DFT-r2SCAN run on InSiTe3 (P-31m), Au substituting for Te, 1 in 18 finished: calculated widest gap near the Fermi level = 0.306 eV, calculated gap between filled and empty levels = 0.000 eV
DFT-HSE06 run on double perovskite Ba2LuTaO6, W atom occupying a Ta lattice site (WTa), 1 out of 4 (remark: doubtful: differences from other cells or methods may come from unequal k-meshes, smearings or other settings) finished: calculated widest gap near the Fermi level = 3.127 eV, calculated gap between filled and empty levels = 0.963 eV
HSEsol run on CaAgF4 (C2/c, No. 15), neutral Ag-site vacancy (VAg), 24-atom host supercell finished: calculated widest gap near the Fermi level = 4.309 eV, calculated gap between filled and empty levels = 0.094 eV, net spin moment of the cell = 1 μB, largest spin moment on one atom = 0.339 μB
r2SCANh run on Ta2VO6 (P42/mnm, No. 136), Mo atom occupying a Ta lattice site (Mo_Ta), 1 out of 8 (remark: not the ground state; doubtful: the moment doesn't fit the electron count, so bands are partly filled on this k-mesh) finished: calculated widest gap near the Fermi level = 0.438 eV, calculated gap between filled and empty levels = 0.000 eV, net spin moment of the cell = 8 μB, largest spin moment on one atom = 2.331 μB
HISS run on stannite Cu2CdSnS4 (I-42m, No. 121), Sr atom occupying a Cd lattice site (SrCd), 1 out of 4 (remark: doubtful) finished: calculated widest gap near the Fermi level = 1.544 eV [lab value: undoped Cu2CdSnS4 (I-42m): band gap 1.41 eV]
DFT-r2SCAN run on ZnBiO3 (P-1, No. 2), neutral O-site vacancy (VO) (site 5 of 6), 40-atom host supercell finished: calculated widest gap near the Fermi level = 1.378 eV, calculated gap between filled and empty levels = 1.378 eV
CAM-B3LYP run on beta-HgS (F-43m), Zr substituting for Hg, 12.5% Zr (remark: doubtful) finished: calculated widest gap near the Fermi level = 1.530 eV, calculated gap between filled and empty levels = 1.530 eV [lab value: HgS (F-43m): optical gap 0.54 eV (film, absorption edge from transmission and reflection)]
DFT-HSE06 run on Li3NbO4 (I-43m, No. 217), Ag atom occupying a Li lattice site (AgLi), 1 out of 12 finished: calculated widest gap near the Fermi level = 4.353 eV, calculated gap between filled and empty levels = 4.353 eV